| Formula | Space group | Case | Theory | Remark | Result | expt. |
|---|---|---|---|---|---|---|
| tetragonal perovskite BaTiO3 | - | ε_biax = +1.2% in the (110) plane | DFT-PBEsol | doubtful | hole mass (harmonic mean over directions) 1.243 m_e | - |
| ordered Sn0.5Ge0.5Se0.25Te0.75 | Pm | - | rev-vdW-DF2 | - | energy of formation -0.2 eV per atom | - |
| 2H-WSe2 | - | - | GW (G0W0@PBE) | - | calculated band gap 1.2 eV | band gap = 1.2 eV (layer-type) |
| K2Na3Ag3Se4 | Cm | - | PET-OMat-S+D3(BJ) (machine-learned potential) | - | volume 27 Å³ per atom | - |
| Sb3O7F | Cmmm | ε_biax = -1% in the (010) plane | DFT-PBEsol | - | density of states within about 0.4 eV of the Fermi level 0.077 states/eV per atom | - |
| Mn2Fe3 | Fmmm | +2.4% strain along [010], no Poisson relaxation | DFT-PBEsol | - | density of states within about 0.2 eV of the Fermi level 1.325 states/eV per atom; spin polarisation near the Fermi level 50.34 %; largest spin moment on one atom 2.275 μB; energy relative to the unstrained cell 7.397 meV/atom; uniaxial stress, positive in tension 8.875 GPa | - |
| MoP | P6_3/mmc | ε_biax = +2% in the (0001) plane | DFT-PBEsol | - | volume 15 Å³ per atom | unstrained MoP (P-6m2): volume = 14.35 Å³/atom (diffraction) |
| ordered Hf0.6Zr0.2Ti0.2N | Imm2 | - | DFT-r2SCAN | - | longest distance from Zr to its first shell of neighbours 2.307 Å | - |